SevenNet-l3i5 (machine-learned potential) gives TiZrSi4 (F222, #22) an E_f of -0.56 eV per atom.
rVV10 predicts that a sheet of alpha-SnS (Pnma, #62) (3-layer slab) has a valence band maximum below the vacuum level of 4.72 eV. In the lab, SnS (Pnma) shows an ionisation energy of 4.71 eV (single crystal, 300 K, XPS).
PBE gives the (010) facet of WTi (Cmmm, #65) (d_slab = 9.0 Å) (remark: doubtful: it includes the strain energy of another functional's geometry) a surface energy per unit area of 2.63 J/m2.
PBE+D3(BJ) predicts that VHf2Se6 (C2/m, #12) has an electronic density of states near the Fermi level (within about 0.2 eV) of 0.484 states/eV per atom, a near-EF spin polarization of 76.22 % and a highest spin moment of any atom of 1.220 μB.
r²SCAN gives a sheet of TiSnS4 (P2/m) (2 layers) a valence band maximum below the vacuum level of 6.67 eV.
revPBE predicts that delta′-NbN (P6_3/mmc, #194) has an electronic density of states near the Fermi level (within about 0.4 eV) of 0.213 states/eV per atom.
PBE predicts that the (0001) facet of beta-Si3N4 (d_slab = 4.4 Å) has an EA of 4.61 eV. Experiment gives Si3N4 (amorphous) an electron affinity of 2.1 eV.
rev-vdW-DF2 predicts that a sheet of PtSiSe2TeS (Cm, #8) (1-layer-thick film) has a cleavage energy Ecl of 0.39 J/m2.
PET-OMAD-S (machine-learned potential) gives the (0001) surface of hcp Pd (P63/mmc) (13.9 Å film) a surface energy per unit area of 1.45 J/m2. As measured, Pd (fcc, Fm-3m) has a mean surface energy of 2.1 J/m².
LDA predicts that a neutral S interstitial in W2SSe3 (Pmn21) (24-atom cell, from the pure elements) (remark: doubtful: it includes the strain energy of another functional's geometry) has a formation energy of 1.96 eV.
r²SCAN gives a neutral O vacancy (site 1 of 5) in LaP3O9 (C2221) (26-atom cell, from the pure elements) a formation energy of 4.28 eV.
PBE+D3(BJ) gives a sheet of Ga4Te2SeS (Cm) (2 layers) a mean nearest-neighbour distance of 2.481 angstrom, a geometric thickness (center to center of the outermost atoms) of 13.37 angstrom and an average layer spacing d_avg of 8.160 angstrom.
PBEsol gives a neutral vacancy on the P sublattice (site 2 of 2) in In4P2AsSb (R3m, #160) (32 atoms per supercell) (remark: doubtful: the moment doesn't fit the electron count, so bands are partly filled on this k-mesh) a total magnetization of the cell of 0.556 μB and a highest spin moment of any atom of 0.064 μB.
r²SCAN gives Nb2C (P-3m1) an electronic density of states near the Fermi level (within about 0.4 eV) of 0.412 states/eV per atom.
PBEsol predicts that the (010) facet of W3Ti (Cmmm, #65) (d_slab = 6.7 Å) has an electronic density of states near the Fermi level (within about 0.2 eV) of 1.127 states/eV per atom.
r²SCAN gives Sn2Ge2C (Cm, #8) a unit-cell parameter a of 12.95 angstrom, a lattice parameter b of 3.912 angstrom, a unit-cell edge length c of 9.850 angstrom and a lattice parameter β (conventional cell) of 118.9 degrees.
r²SCAN predicts that Li substituting for Ag in AgCu2 (P-3m1) (1 in 9) (remark: doubtful) has an electronic density of states near the Fermi level (within about 0.4 eV) of 0.294 states/eV per atom.
PBE predicts that SnSeS (Imma, #74) has an average distance from Se to its 3 nearest neighbors of 2.737 angstrom.
PBE gives the (100) facet of CdPbSe2 (Pmn2_1, #31) (d_slab = 8.1 Å) (remark: doubtful: it includes the strain energy of another functional's geometry) a surface energy per unit area of 0.18 J/m2.
PBEsol gives the (001) surface of SiGe (Pmma) (5.5 Å film, hydrogen-capped) an EA of 3.41 eV.
PBE predicts that the (110) facet of LaSO (Cmce, #64) (d_slab = 10.9 Å) has a surface energy per unit area of 0.82 J/m2.
PBE predicts that a sheet of BiSnSbTe4 (R3m, #160) (1-layer-thick film) (remark: doubtful: it includes the strain energy of another functional's geometry) has an E_f of -0.21 eV per atom.
PET-OMAD-S (machine-learned potential) predicts that Hf6ZrInN8 (Fm-3m) has an E_f of -1.60 eV per atom.
PBE+D3(BJ) gives BiSb3Se2Te4 (Pm, #6) an average layer spacing d_avg of 9.799 angstrom.
PBE gives the (100) facet of rutile-type ZrO2 (P4_2/mnm, #136) (d_slab = 7.4 Å) a valence band maximum below the vacuum level of 7.42 eV.
PBE predicts that LiGaS2 (I-42d) has a theoretical max. energy gap near EF of 2.840 eV and a theoretical energy of the lowest unoccupied state relative to the highest occupied state of 2.840 eV. In the lab, LiGaS2 (Pna21) shows a band gap of 4.15 eV.
PBE0 gives Hf on the Ti site in tetragonal TiPbO3 (1 out of 6) a theoretical max. energy gap near EF of 3.852 eV and a theoretical energy of the lowest unoccupied state relative to the highest occupied state of 3.852 eV.
PBE predicts that the (100) facet of GaNO4 (I-4, #82) (d_slab = 9.1 Å) has a valence band maximum below the vacuum level of 7.41 eV.
PET-OMAD-S (machine-learned potential) predicts that Al2Ga2InAs5 (Imm2, #44) (remark: without LO-TO splitting) has a maximum zone-center phonon frequency (no LO-TO splitting) of 369 cm-1.
PBE predicts that the (010) surface of MnP-type PdSi (Pnma) (3.5 Å film) (remark: doubtful) has an electronic density of states near the Fermi level (within about 0.2 eV) of 0.478 states/eV per atom.
PBE+D3(BJ) predicts that skippenite (Bi2Se2Te) (R-3m) has a volume per atom of 29.9 Å^3/atom. In experiments on it, the volume is 29.43 Å³/atom (diffraction).
PBE+D3(BJ) predicts that InAgI4 (P2/m, #10) (remark: without LO-TO splitting) has a maximum zone-center phonon frequency (no LO-TO splitting) of 151 cm-1.